DFT results

According to DFT-LDA, CaCdNi$_{4}$O$_{8}$ (calcium cadmium nickel oxide) [F-43m] has a D$_{calc}$ of 5.796 g/cm3, a mean distance to the closest neighbouring atom of 1.958 Å, an a of 8.389 Å and a ⟨d$_{NN}$⟩ (Ca site, 4-fold coordination) of 2.131 Å. At the r²SCAN level, cubic perovskite potassium lead tribromide shows a C$_{44}$ of 3.36 GPa and a VRH Poisson's ratio of 0.330. According to HSE06@PBE, ZrGeTe$_{4}$ [Cmc2$_{1}$] has a computed energy band gap of 0.71 eV. Experimentally, ZrGeTe4 (Cmc21) has a band gap of 0.5 eV (photoresponse onset). According to GGA-PBEsol, MnFeCo$_{6}$ intermetallic [P4/mmm] ((110) plane strained biaxially by +0.8%) (remark: doubtful) has a DOS within ~0.2 eV of E$_{F}$ of 1.230 states/eV per atom, a spin polarization near the Fermi level of -51.19 %, a largest on-site spin moment of 2.559 Bohr magnetons, an energy difference ΔE with respect to the unstrained lattice of 1.852 meV per atom and a mean in-plane normal stress in the tension-positive convention of 3.575 GPa.